First-principles data

In experiments on Sr2NiWO6 (tetragonal B-site ordered double perovskite, I4/m), the ordered moment is 1.9 μB (for Ni, 1.5 K, neutron powder diffraction). Calculations on strontium nickel tungstate (P4/mbm, No. 127) with LDA yield a degree of spin polarisation around E$_{F}$ of -30.56 % and a largest local magnetic moment (spin contribution) of 0.456 μ_B. Calculations on In$_{2}$NiO$_{4}$ (Fd-3m, No. 227) with r²SCAN yield an E$_{f}$ of -1.43 eV/atom. With GGA-PBE, we obtain for SbGa$_{2}$AlN$_{4}$ (P-42m, No. 111) a V/N of 13.3 A^3/atom. Calculations on ZnGeN2 (Ima2) (at 10 GPa) with vdW-DF-cx yield a density of states within about 0.2 eV of the Fermi energy of 0.105 states/eV per atom. Calculations on antifluorite lithium telluride (-3% uniaxial strain along [001]) with GGA-PBEsol yield a theoretical minimum vertical band gap of 3.101 eV. With PET-MAD-S 1.6 (machine-learned potential), we obtain for Pt$_{4}$SiPb$_{3}$ (Pm, No. 6) (remark: doubtful: it relaxed to a cell whose proportions differ from the given one's by over 8%) an E$_{f}$ of -0.30 eV/atom. Calculations on Cu$_{2}$CsCl$_{3}$ (Cmcm, No. 63) (+1.6% biaxial strain in the (001) plane, other dimensions held) with r²SCAN yield a mean nearest-neighbour distance of 2.521 Å, a shortest bond length from Cs to its first coordination sphere of 3.554 Å and a maximum first-shell bond length around cesium of 3.648 Å. As measured, Ti (Im-3m) has a volume of 17.68 Å³/atom (298 K, diffraction). Calculations on β-titanium with r²SCAN yield a V/N of 17.3 A^3/atom. Calculations on ordered AlP$_{0.5}$As$_{0.5}$ (P-4m2, No. 115) (+1.8% shear strain between [100] and [001]) with PET-MAD-S 1.6 (machine-learned potential) (remark: without LO-TO splitting) yield a maximum zone-center phonon frequency (no LO-TO splitting) of 410 1/cm. Calculations on VFeP2S6 (C2) (+2% biaxial strain in the (001) plane) with r2SCAN+rVV10 yield a net spin moment of 0.10 Bohr magnetons per atom. Calculations on Al$_{3}$CrO$_{6}$ (R3, No. 146) (at 6 GPa) with GGA-PBE yield an a of 4.834 Å, a c-axis lattice parameter of 13.15 Å, a ρ$_{calc}$ of 4.286 g/cc, a mean nearest-neighbour distance of 1.873 Å, a shortest bond length from Cr to its first coordination sphere of 1.959 Å and a maximum first-shell bond length around chromium of 2.011 Å. Calculations on WSnO$_{5}$ (Cc, No. 9) (-3% uniaxial strain along [010], other dimensions held) with GGA-PBEsol (remark: doubtful) yield a hole effective mass m$_{h}$* harmonically averaged over directions of 7.070 m₀. With r2SCAN+rVV10, we obtain for SnNbS$_{2}$Se$_{2}$ (P3m1, No. 156) a density of states within about 0.2 eV of the Fermi energy of 0.394 states/eV per atom. Calculations on ordered Ta$_{0.5}$Nb$_{0.5}$N (P-3m1, No. 164) (+2.4% biaxial strain in the (0001) plane, other dimensions held) with GGA-PBE yield a density of states within about 0.2 eV of the Fermi energy of 0.234 states/eV per atom, an E$_{strained}$ − E$_{unstrained}$ of 29.50 meV atom⁻¹ and an average of the two in-plane principal stresses (tension taken as positive) of 17.49 GPa. Experiment gives AlPO4 (P3221) a volume of 12.88 Å³/atom (298 K, diffraction). Calculations on α-berlinite (aluminum phosphate) with GGA-PBE yield a V/N of 13.8 A^3/atom. With GGA-PBE, we obtain for MnNaH$_{3}$ (Pm-3m, No. 221) (-1.5% biaxial strain in the (111) plane) (remark: not the ground state; doubtful: it includes the strain energy of another functional's geometry) an E$_{strained}$ − E$_{unstrained}$ of 4.730 meV atom⁻¹.